DFT results

Within GGA-PBEsol, intermetallic LaYCo [Immm, no. 71] (pressurized to 2 GPa) (remark: without LO-TO splitting) is found to have a top zone-centre optical mode of 195 cm^-1.
Within HISS, Mg2C3 [C2/m] (+1.5% biaxial strain in the (100) plane) is found to have a V/N of 10.9 Å³ per atom.
Within r²SCAN+rVV10, Pb2TeBr2 [C2/m, no. 12] is found to have a V/N of 34.8 Å³ per atom.
Cd2MnS3 (cadmium manganese sulfide) [P6_3mc, no. 186] (ε_biax = +3% in the (11-20) plane) was studied in HSE (remark: not the ground state; without LO-TO splitting), where its top zone-centre optical mode equals 313 cm^-1.
intermetallic TiRh2Ga [P4/mmm, no. 123] was studied in optB88-vdW, where its electronic density of states near the Fermi level (within about 0.2 eV) equals 0.690 states/eV per atom and its mean magnitude of the group velocity on the Fermi surface equals 3.862 10⁵ m/s.
AuGePSe [R3m, no. 160] was studied in GGA-PBEsol (remark: without LO-TO splitting), where its top zone-centre optical mode equals 391 cm^-1.
ordered KNa0.5Li0.5Te0.5Se0.5 [I2_12_12_1, no. 24] was studied in PET-MAD-S 1.6 (machine-learned potential), where its V/N equals 29.6 Å³ per atom.
Within GGA-PBEsol, intermetallic Ca3Mg [Pm-3m, no. 221] (remark: without LO-TO splitting) is found to have a top zone-centre optical mode of 191 cm^-1.
Ti3GaC (titanium gallium carbide) [Cmcm, no. 63] (-1.6% axial strain in the [001] direction) was studied in HSE, where its electronic density of states near the Fermi level (within about 0.2 eV) equals 0.454 states/eV per atom, its E_strain equals 3.709 meV per atom and its longitudinal stress in uniaxial tension (+) or compression (−) equals -5.390 GPa.
SiAs [I4mm, no. 107] (at the lattice parameters of GeAs) was studied in PET-OMat-S (machine-learned potential) (remark: without LO-TO splitting), where its top zone-centre optical mode equals 311 cm^-1.
Mg2CdZn3Te6 (magnesium cadmium zinc telluride) [P3m1, no. 156] was studied in HSEsol, where its calculated energy band gap equals 0.00 eV.
Within r²SCAN+D3(BJ)-ATM, YNbO4 (yttrium niobium oxide) [I4_1/amd, no. 141] is found to have a min. optical phonon freq. at Γ (imag. as negative) of 81.66 cm^-1, a direction-averaged optical dielectric constant of 3.778, a directionally averaged long-wavelength refractive index of 1.944 and a n_e − n_o of 0.146.
B1 SrO (shear strain of +3.6% between the [001] and [110] directions) was studied in GGA-PBEsol (remark: without LO-TO splitting), where its top zone-centre optical mode equals 207 cm^-1. As measured, unstrained SrO (Fm-3m) has a highest zone-centre phonon of 227 cm⁻¹ (infrared dielectric response).
intermetallic TiTaRu4Al2 [P4/mmm, no. 123] was studied in GGA-PBEsol, where its B_0 equals 243 GPa.
Ti2NiSi2 (titanium nickel silicide) [P4/mbm, no. 127] was studied in r²SCAN-L, where its E_form equals -0.69 eV/atom.
KCdI2Br [P4/mmm, no. 123] was studied in rSCAN, where its V/N equals 38.9 Å³ per atom.
Within HSE, NbWSiC3 [P3m1, no. 156] (ε_biax = +1.6% in the (10-10) plane) is found to have an electronic density of states near the Fermi level (within about 0.2 eV) of 0.288 states/eV per atom, an E_strain of 9.500 meV per atom and a mean in-plane stress (negative in compression) of 7.519 GPa.
CuAl5O8 (copper aluminum oxide) [F-43m, no. 216] was studied in DFT-LDA (remark: doubtful: it includes the strain energy of another functional's geometry), where its E_form equals -2.98 eV/atom.
AlB2P2As [Imm2, no. 44] (pressurized to 5 GPa) was studied in PBE0, where its calculated minimum vertical band gap equals 1.710 eV.
Mg2PbI6 (magnesium lead iodide) [C2/m, no. 12] was studied in rVV10, where its min. optical phonon freq. at Γ (imag. as negative) equals 26.19 cm^-1.
Within PET-OMat-S (machine-learned potential), K2MoOF5 [I4mm, no. 107] (remark: without LO-TO splitting) is found to have a top zone-centre optical mode of 851 cm^-1.
Within r²SCAN, intermetallic MnRh2Al3 [P4/mmm, no. 123] (+1.5% biaxial (001) strain at constant perpendicular cell length) is found to have an electronic density of states near the Fermi level (within about 0.2 eV) of 0.290 states/eV per atom, a DOS spin polarization near E_F of 5.55 %, a maximum local spin moment of 3.178 Bohr magnetons, an E_strain of 6.468 meV per atom and a mean in-plane stress (negative in compression) of 4.938 GPa.
HfZrCN [Pmm2, no. 25] was studied in HSE, where its electronic density of states near the Fermi level (within about 0.2 eV) equals 0.297 states/eV per atom.
Ga2O3 (gallium oxide) [Pbcn, no. 60] (ε_biax = +0.5% in the (010) plane) was studied in HSE (remark: without LO-TO splitting), where its top zone-centre optical mode equals 732 cm^-1. Experimentally, unstrained Ga2O3 (monoclinic beta, C2/m) has a highest zone-centre phonon of 766.9 cm⁻¹ (single crystal, 293 K, polarized micro-Raman).
Within DFT-LDA, Pt3P2 (platinum phosphide) [P-4m2, no. 115] (at the lattice parameters of Rh3P2) is found to have an electronic density of states near the Fermi level (within about 0.2 eV) of 0.566 states/eV per atom.
Within PET-MAD-S 1.6 (machine-learned potential), LaAgTe (lanthanum silver telluride) [P4/nmm, no. 129] (-1.5% axial strain in the [100] direction) is found to have a min. optical phonon freq. at Γ (imag. as negative) of 33.66 cm^-1.
tetragonal perovskite KNbO3 was studied in r²SCAN (remark: doubtful: two programs disagree under PBEsol), where its min. optical phonon freq. at Γ (imag. as negative) equals -121.3 cm^-1.
Within HSE, Au3BiS4 [I-42m] is found to have a V/N of 24.3 Å³ per atom.
Within DFT-LDA, Si3GeSn2 [P3m1] is found to have a calculated energy band gap of 0.16 eV.
Within MS1, FePdNi2B2 (iron palladium nickel boride) [Fmm2, no. 42] (remark: not the ground state) is found to have a calculated energy band gap of 0.00 eV.
Li2CdI4 (lithium cadmium iodide) [Cmmm, no. 65] was studied in GGA-PBEsol, where its direction-averaged optical dielectric constant equals 4.828 and its directionally averaged long-wavelength refractive index equals 2.197.
Within PBEsol+DMFT, TiTa2C3 [Immm] is found to have a calculated energy band gap of 0.00 eV.